{"compound": "ordered Mg0.625Zn0.375", "space_group": "C2/m, no. 12", "system": "point defect Au(Zn) (next to 8 Mg and 4 Zn), site fraction 1/12", "method": "r2SCAN", "energy of substitution [eV]": -1.3}
{"compound": "Au2Ag3In2 intermetallic", "space_group": "C2/m, no. 12", "system": "(0 0 1) slab, 13.1 Å thick", "method": "PBEsol", "calculated band gap Eg [eV]": 0.0}
{"compound": "B-niobia", "space_group": "C2/c, no. 15", "method": "r2SCAN", "mh* (harmonic average over directions) [m_e]": 3.258}
{"compound": "ordered CsNa0.5Li0.5GeF6", "space_group": "C2, no. 5", "method": "DD-r²SCANH", "median optical transition energy E_med [eV]": 20.71}
{"compound": "ZnGaBi intermetallic", "space_group": "F-43m, no. 216", "system": "(1 1 0) slab, 18.6 Å thick", "method": "r2SCAN", "specific surface energy [J m-2]": 0.4}
{"compound": "Cr3HfTi2N6", "space_group": "P3m1", "system": "Ni substituting for Cr (site 1 of 3), 1 in 12", "method": "PBEsol+DMFT", "maximum dynamically screened moment of a d shell in the paramagnetic state [μ_B]": 2.688, "instantaneous d-shell moment (maximum over sites) [μ_B]": 2.963}
{"compound": "strontium gallium aluminum selenide (SrGaAlSe4)", "space_group": "P4/nbm, no. 125", "system": "(1 0 1) slab, 9.6 Å thick", "method": "HSE12", "calculated band gap Eg [eV]": 3.2}
{"compound": "CaMg5Al2", "space_group": "C2/m", "method": "HSE06", "average DOS within approximately ±0.4 eV of the Fermi level [states/eV per atom]": 0.298}
{"compound": "rubidium hydrogen sulfide (1 0 0)", "space_group": "Cmcm, no. 63", "system": "4.9 Å thick", "method": "r2SCAN", "CBM depth below vacuum [eV]": 1.0}
{"compound": "Ti3Ru2Cu intermetallic", "space_group": "P4/mmm, no. 123", "system": "point defect Au(Cu), site fraction 1/4", "method": "optB88-vdW", "remark": "doubtful: it includes the strain energy of another functional's geometry", "energy of substitution [eV]": -0.5}
{"compound": "ordered RbKCdSn0.5Si0.5", "space_group": "Amm2, no. 38", "method": "PBEsol+D3", "average volume per atom [Å3/atom]": 35}
{"compound": "SrNiAl2 intermetallic", "space_group": "R3m, no. 160", "method": "r2SCAN", "average volume per atom [Å3/atom]": 22}
{"compound": "K2B2S7", "space_group": "P-1, no. 2", "system": "point defect V(S)^0 (site 3 of 4), 44-atom host supercell, chemical potentials taken from the elemental phases", "method": "PBEsol", "remark": "doubtful: it relaxed to a cell whose proportions differ from the given one's by over 8%", "formation energy E_f [eV]": 0.6}
{"compound": "Y2NiIn intermetallic", "space_group": "P4/mmm, no. 123", "system": "(1 1 0) slab, 4.8 Å thick", "method": "HSE06", "average DOS within approximately ±0.2 eV of the Fermi level [states/eV per atom]": 0.615}
{"compound": "BaAu3Si", "space_group": "P4/nmm", "experiment": "a = 6.488, c = 5.305 Å (single crystal, single-crystal X-ray diffraction)", "method": "r2SCAN", "remark": "doubtful: the k-mesh, or the interpolation on it, may be too coarse", "lattice parameter a [Å]": 6.595, "cell length c [Å]": 5.239}
{"compound": "CsCl-type ruthenium monoaluminide", "system": "point defect Pt(Al), site fraction 1/16", "method": "PET-OMat-S (machine-learned potential)", "energy of substitution [eV]": 1.5}
{"compound": "W2Ru3Pt intermetallic", "space_group": "P1, no. 1", "method": "optB88-vdW", "calculated band gap Eg [eV]": 0.0}
{"compound": "Ta3VPd4 intermetallic", "space_group": "I4mm, no. 107", "method": "r2SCAN", "average volume per atom [Å3/atom]": 16}
{"compound": "RhSn4 intermetallic", "space_group": "P4/nbm, no. 125", "system": "(1 0 1) slab, 8.5 Å thick", "method": "HSE06", "E_vac − EF [eV]": 4.4}
{"compound": "Ga3B4P7", "space_group": "I-4m2, no. 119", "method": "MS0", "remark": "doubtful: it includes the strain energy of another functional's geometry", "E_f [eV atom⁻¹]": -0.3}
{"compound": "ordered ZrAuAl0.5Ga0.5", "space_group": "P-4m2, no. 115", "method": "r²SCAN+D3(BJ)-ATM", "enthalpy of mixing ΔH_mix from the F-43m end members ZrAuGa and ZrAuAl [meV atom⁻¹]": -0.392}
{"compound": "ordered In0.6Ga0.4Te", "space_group": "C2/m, no. 12", "method": "MACE-MPA-0 (machine-learned potential)", "single-crystal elastic constant C44 [GPa]": 21.43, "Poisson's ratio (Hill)": 0.299, "vL (polycrystal) [km/s]": 3.134, "polycrystalline transverse sound velocity [km/s]": 1.678, "Debye temperature from elastic constants [K]": 181.7}
{"compound": "Sr3MgY3S8", "space_group": "R-3m", "system": "neutral C interstitial, 30-atom cell, from the pure elements", "method": "PET-MAD-S 1.6 (machine-learned potential)", "formation energy E_f [eV]": 3.7}
{"compound": "protactinium(IV) chloride", "space_group": "I4_1/amd, no. 141", "method": "HSE06", "net spin moment [μ_B/atom]": 0.2}